GGA-PBE run on orthorhombic PdNi3GeSi [Pmma] finished: ΔH_f = -0.37 eV/atom
HSE06@PBE run on hexagonal W3MoS8 [P-6m2] finished: calculated band gap = 1.30 eV; vs measured: Mo0.25W0.75S2 (alloy, P63/mmc): optical gap = 1.9 eV (1 layer, reflectance contrast at room temperature)
optB88-vdW run on NaLiAl2Se4 [C2221] finished: volume per atom = 25.9 Å³ per atom
GGA-PBEsol run on trigonal Al2PAs [P3m1], +1.2% shear deformation between [0001] and [1-100] (remark: doubtful) finished: m_e* = 0.36 m₀
EAM (force field) run on orthorhombic MoW5 [Cmmm] finished: volume per atom = 15.9 Å³ per atom
SevenNet-l3i5 (machine-learned potential) run on monoclinic Fe3Co3Pd2Ni4 [Cm], +2.4% strain applied along the [100] axis finished: energy difference ΔE with respect to the unstrained lattice = 3.910 meV per atom, tension-positive uniaxial stress = 4.394 GPa
GFN1-xTB (tight binding) run on orthorhombic Al4P3As [Amm2] (remark: without LO-TO splitting) finished: ω_max(Γ) = 385 1/cm
HSE06 run on Ca2H2ClBr [P4mm], -1% biaxial strain in the (001) plane finished: calculated smallest direct gap = 5.184 eV
r2SCAN+D3(BJ)-ATM run on Ruddlesden-Popper Ba3Zr2S7 [I4/mmm], ε_biax = -0.8% in the (001) plane finished: direction-averaged hole mass m_h (harmonic mean) = 0.822 m₀, energy difference ΔE with respect to the unstrained lattice = 1.623 meV per atom, average in-plane stress (σ_xx + σ_yy)/2 (tensile > 0) = -1.246 GPa
PET-OMat-S (machine-learned potential) run on RuNiCu3 [I4mm], -1.6% biaxial strain in the (110) plane finished: volume per atom = 11.9 Å³ per atom
GGA-PBEsol run on orthorhombic Nb3Mo3PtAl [Pmm2], -2% strain applied along the [100] axis finished: unit-cell parameter a = 4.929 Å, b lattice parameter = 5.071 Å, cell parameter along the c axis = 5.042 Å, density ρ = 10.39 g/cc, average nearest-neighbor distance ⟨d_NN⟩ = 2.563 Å, d_min(Mo–first shell) = 2.447 Å
r²SCAN run on hexagonal SbPbS2 [P63/mmc] finished: volume per atom = 27.4 Å³ per atom
GGA-PBE run on InGaTe2, free-standing 2D crystal (remark: doubtful) finished: electron affinity χ = 4.15 eV
PET-OMat-S (machine-learned potential) run on trigonal GaAlP2 [P3m1], ordered P3m1 structure with 12% unlike-atom pairs finished: volume per atom = 20.9 Å³ per atom
GGA-PBE run on monoclinic NiAuSn6Bi2 [C2] finished: mean density of states in a window of roughly ±0.2 eV centred on E_F = 0.466 states/eV per atom
GGA-PBE run on monoclinic Pt3Pd2Ni3Si4 [Pm], +0.5% strain applied along the [001] axis finished: maximum distance from Si to its first-shell neighbors = 2.775 Å, mean lateral strain ε_lat = -0.183 %